First-principles data

| Compound | Space group | System | observed | Method | Remark | Result |
|---|---|---|---|---|---|---|
| molybdenum | - | (001) slab, t_film = 6.3 Å | - | PW91 | - | D(E) averaged from about 0.2 eV below to about 0.2 eV above EF 1.244 states/eV per atom |
| SiC | Ama2 | (100) surface, 8.6 Å film | - | DFT (PBEsol) | - | mean NN distance 1.726 angstrom; height difference between the highest and lowest nuclei in the film 8.380 angstrom; shortest interatomic distance 1.324 angstrom |
| monoclinic ordered Cd0.25Zn0.75S0.75Se0.25 | Cm | neutral Zn-on-Cd antisite defect, biaxially strained by +1.6% in the (001) plane (ordered-cell indices), supercell of 32 atoms | - | HSE03 | - | calculated largest energy gap near the Fermi level 2.336 eV; calculated E_LUMO − E_HOMO 2.336 eV |
| Mo3Ir | Pm-3n | Ni substituting for Ir, 1 in 8 | - | RPBE | - | D(E) averaged from about 0.4 eV below to about 0.4 eV above EF 1.067 states/eV per atom |
| monoclinic MoW2S3Se3 | Cm | two-dimensional crystal, 1 ML | - | PET-OMat-S+D3(BJ) (machine-learned potential) | - | heat of formation -0.68 eV atom⁻¹ |
| rhombohedral LuLaCO | R3m | (11-20) slab, t_film = 5.3 Å | - | revPBE+D3(BJ) | - | valence band maximum below the vacuum level 2.34 eV |
| GaMn | - | thin (110)-oriented layer, around 9 Å thick, {100} surface in the parent cubic setting | - | WC | - | electron work function 4.49 eV |
| SnSi2 | I-4m2 | (100) surface, 4.1 Å film, hydrogen-capped | - | DFT (LDA) | - | electron affinity (EA) 3.67 eV |
| orthorhombic PtRuMn2P2 | Pmn21 | - | - | DFT (PBEsol) | - | D(E) averaged from about 0.4 eV below to about 0.4 eV above EF 0.445 states/eV per atom; spin polarization around the Fermi energy -21.93 %; Hill shear modulus 69.31 GPa; VRH-averaged elastic modulus E 186.8 GPa; largest local spin magnetic moment μ_spin 2.934 μB |
| monoclinic MoSSe | Cm | - | MoSSe (P3m1): band gap 1.96 eV (film, 1 layer, 13 K, scanning tunnelling spectroscopy) | HSE06@PBE | - | calculated largest energy gap near the Fermi level 1.173 eV; calculated E_LUMO − E_HOMO 1.173 eV |
| trigonal ordered In0.5Al0.5P | P3m1 | (11-20) slab, t_film = 6.0 Å | - | DFT (PBE) | - | electron affinity (EA) 4.43 eV |
| nickel | - | (001) slab, t_film = 3.5 Å | work function 5.22 eV ((001) face) | DFT (PBE) | - | electron work function 5.02 eV |
| monoclinic ordered Ga0.75Al0.25Sb | Cm | neutral Ga-on-Al antisite defect (site 1 of 2), vs. pure elements, 32 atoms/cell | - | PET-MAD-S 1.6 (machine-learned potential) | - | defect formation energy 0.03 eV |
| HfTe2 | Fd-3m | (001) surface, 14.1 Å film | - | DFT (PBE) | doubtful: it includes the strain energy of another functional's geometry | γ_surf 0.34 J/m2 |
| orthorhombic MoW2Si6 | C222 | - | - | PET-OMat-S (machine-learned potential) | - | mean atomic volume 13.6 Å3/atom |
| trigonal Al2CaGe2 | P-3m1 | (10-11) slab, t_film = 9.7 Å | - | DFT (PBEsol) | - | electron work function 4.24 eV |
| hafnium diboride | - | thin (11-20)-oriented layer, thickness ≈ 8 Å, Lu substituted for the outermost Hf | - | DFT (PBEsol) | - | D(E) averaged from about 0.2 eV below to about 0.2 eV above EF 0.337 states/eV per atom |
| monoclinic Li2NaN3C3O3 | Cm | - | - | DFT (PBEsol) | - | me* 0.68 mₑ |
| orthorhombic AlGa2AsNP | C2221 | - | - | SCAN | doubtful: it includes the strain energy of another functional's geometry | Ga2AlAs2P–Ga2AlN2P mixing energy (I-4m2 endmembers as reference) 49.17 meV atom⁻¹ |
| ScGaO3 | R32 | - | - | DFT (PBE) | - | me* 0.46 mₑ |
| monoclinic GaInO3 | C2/m | (100) slab, t_film = 6.3 Å | - | DFT (PBE) | - | electron affinity (EA) 4.71 eV |
| tetragonal CuNiCo | I4mm | - | - | EAM (force field) | - | Hill shear modulus 70.79 GPa; VRH-averaged elastic modulus E 184.7 GPa; elastic tensor component C11 278.8 GPa; elastic tensor component C12 64.77 GPa; elastic tensor component C13 129.8 GPa; elastic tensor component C33 207.6 GPa |
| spinel disodium molybdate | - | vanadium on the Mo site, on 1 of 8 sublattice sites | - | DFT (r2SCAN) | - | substitution energy E_sub 1.52 eV |
| SrCuO2 | Cmcm | (001) surface, 6.0 Å film | - | DFT (PBE) | - | electron work function 3.38 eV |